DFT results

Calculations on cubic perovskite LaAlO₃ (external pressure of 6 GPa) with LDA yield a volume per atom of 10.2 Å³/atom. In experiments on LaAlO3 (Pm-3m) at ambient pressure, the volume is 11.08 Å³/atom (diffraction).

Calculations on MnSbO3 (space group C2/c) (no spin) with PBEsol+U yield a volume per atom of 11.2 Å³/atom.

With PET-OMAD-S (machine-learned potential), we obtain for B2 AlIr (space group Pm-3m) a volume per atom of 13.4 Å³/atom.

With GFN1-xTB (tight binding), we obtain for SnSi₂ (space group I4/mmm, no. 139) a volume per atom of 16.7 Å³/atom.

With rSCAN, we obtain for ordered In₀.₇₅Ga₀.₂₅P₀.₇₅Sb₀.₂₅ (space group Pm, no. 6) (+1% uniaxial deformation along [010]) a volume per atom of 26.5 Å³/atom.

Calculations on YVSe₂Te₂ (space group P-6m2, no. 187) with PBE+D3(BJ) yield a volume per atom of 25.4 Å³/atom.

Calculations on Ga₂HgSn (space group Cm, no. 8) with PBEsol yield a volume per atom of 21.9 Å³/atom.

With rev-vdW-DF2, we obtain for Bi₂RuFeO₆ (space group Pmm2, no. 25) (biaxially strained by +1% in the (100) plane) (remark: doubtful) a volume per atom of 13.5 Å³/atom.

With PET-OMat-S (machine-learned potential), we obtain for ordered Cd₀.₂₅Zn₀.₇₅S₀.₇₅Se₀.₂₅ (space group R3m, no. 160) a volume per atom of 22.4 Å³/atom.

Calculations on Sc₃TiN₄ (space group Pm-3m, no. 221) with PET-OMAD-S (machine-learned potential) yield a volume per atom of 10.6 Å³/atom.

Calculations on Li₂CoCl₄ (space group Cmmm, no. 65) with PBE yield a volume per atom of 19.5 Å³/atom.

With MEAM (force field), we obtain for MnFe₂Ni₃ (space group Pmmm, no. 47) (biaxially strained by -2.4% in the (100) plane) a volume per atom of 11.3 Å³/atom.